How well do first-principles methods describe KLi2BO3 (Pnma)?

Volume: calculated: DFT (r2SCAN) 11.62 Å³/atom; r²SCAN+rVV10 11.43 Å³/atom | experiment: 11.82 Å³/atom (diffraction)
Density: calculated: DFT (r2SCAN) 2.28 g/cm³; r²SCAN+rVV10 2.32 g/cm³ | experiment: 2.2 g/cm³ (single crystal, directly measured density); 2.25 g/cm³ (single crystal, calculated from the measured cell, X-ray diffraction)